DFT results

Co$_{6}$Rh (C2/m, monoclinic), +0.5% biaxial strain parallel to (001) / DFT-PBEsol / calculated E$_{g}$ 0.00 eV
CoAg2Cu2Al5 (Cm) / DFT (LDA) (remark: doubtful: it includes the strain energy of another functional's geometry) / formation energy -0.23 eV atom⁻¹
CoZr$_{5}$ (Cmmm, orthorhombic) / PET-OMat-S (machine-learned potential) / Hill-averaged shear modulus G$_{H}$ 29.82 GPa / polycrystalline Young's modulus (Hill) 80.91 GPa / Voigt-Reuss-Hill Poisson ratio ν$_{VRH}$ 0.357 / polycrystalline P-wave velocity 4.427 km/s / transverse wave speed c$_{T}$ in a polycrystalline solid 2.090 km/s / Debye temperature from elastic wave velocities 254.3 K
C$_{4}$H$_{4}$N$_{8}$O$_{2}$ (P2$_{1}$/c, monoclinic), external pressure of 6 GPa / HSE06+D3(BJ) / volume per atom 8.3 Å3/atom [experiment: C4H4N8O2 (P21/c) at ambient pressure: volume 10.03 Å³/atom (153 K, diffraction)]
ZnCdHg3S2Te3 (Pm) / SOGGA / volume per atom 28.8 Å3/atom
CuAgCdSiSe2Te2 (Aem2) / r2SCAN+D3(BJ) / calculated E$_{g}$ 0.50 eV
C$_{8}$H$_{14}$O$_{6}$Se$_{2}$ (P-1, triclinic) / HSE06+D3 / calculated direct gap E$_{g}$,dir 5.992 eV
TiTaCo5Pt (Pmm2) / DFT-PBEsol / formation energy -0.40 eV atom⁻¹